formula & space group & system & experimental value & functional & remark & result \\
\hline
orthorhombic Hf$_3$Se(010) surface & Cmcm, orthorhombic & 10.2 Å film & - & r²SCAN+SOC & - & average DOS within approximately ±0.2 eV of the Fermi level 0.930 states/eV per atom \\
tetragonal FrNa$_2$AsS$_4$ & I-42m, tetragonal & - & - & PBEsol & - & elastic constant C$_{13}$ 13.46 GPa; elastic constant C$_{33}$ 28.20 GPa; elastic constant C$_{44}$ 5.81 GPa; VRH Poisson's ratio 0.329; polycrystalline P-wave velocity 3.169 km/s; transverse sound velocity v$_t$ of the polycrystalline aggregate 1.601 km/s \\
rhombohedral Cr$_2$MoVO$_6$ & R3, rhombohedral & neutral vanadium-site vacancy, 40-atom cell & - & PBEsol & - & mean outward NN displacement Δr around the defect 0.101 Å; maximum host-atom displacement 0.218 Å \\
cubic antiperovskite Sr$_3$SnO & - & Lu replacing Sr, 1 in 24 & - & HSE06 & doubtful & ΔE$_{sub}$ 0.62 eV \\
K3DyV2O8 & P-3m1 & - & a = 5.902, c = 7.605 Å (293 K, diffraction) & PBEsol & not the ground state & a-axis lattice constant 5.898 Å; unit-cell parameter c 7.518 Å \\
rhombohedral MnIn$_2$SnO$_6$ & R3, rhombohedral & neutral Mn self-interstitial, 40-atom cell, from the pure elements & - & r2SCAN & - & defect formation energy 3.25 eV \\
orthorhombic WMoSSe$_3$ & Pmc2$_1$, orthorhombic & 2D sheet, 3 layers & - & TASK & doubtful & EA 4.37 eV \\
cubic dimanganese arsenide & F-43m, cubic & - & - & PBEsol & doubtful & formation enthalpy -0.11 eV per atom \\
Zr4InN3 & P63/mmc & neutral N vacancy (site 1 of 2), 48-atom cell & - & BEEF-vdW & - & average DOS within approximately ±0.4 eV of the Fermi level 0.340 states/eV per atom \\
rhombohedral In$_6$Al$_7$(10-11) surface & R-3m, rhombohedral & 9.5 Å film & - & mBEEF & - & work function φ 4.18 eV \\
rhombohedral MnPt$_3$Sb$_8$ & R-3, rhombohedral & neutral Sb-site vacancy (next to 3 Pt and 1 Sb), 24-atom cell & - & N12 & not the ground state & average DOS within approximately ±0.4 eV of the Fermi level 0.539 states/eV per atom; spin polarization near the Fermi level -27.79 %; net spin magnetization integrated over the cell 5.29 μ_B; maximum site-projected spin moment 2.581 μ_B \\
Nb2VMo & F-43m & - & - & HSE06 & - & average DOS within approximately ±0.4 eV of the Fermi level 0.961 states/eV per atom \\
hexagonal ScCo$_2$ & P6$_3$/mmc, hexagonal & - & - & HSE06 & - & average DOS within approximately ±0.4 eV of the Fermi level 0.352 states/eV per atom; spin polarization near the Fermi level 18.73 %; maximum site-projected spin moment 1.896 μ_B \\
orthorhombic UPb$_2$(100) surface & Cmmm, orthorhombic & 9.0 Å film & - & PBEsol & - & specific surface energy 0.69 J m-2 \\
tetragonal MgLaPd$_2$Al(100) surface & P4/nmm, tetragonal & 12.8 Å film & - & LDA & doubtful: it includes the strain energy of another functional's geometry & specific surface energy 1.17 J m-2 \\
orthorhombic BaCaSnP$_2$ & Cmc2$_1$, orthorhombic & - & - & HLE16 & - & calculated band gap E$_g$ 1.22 eV \\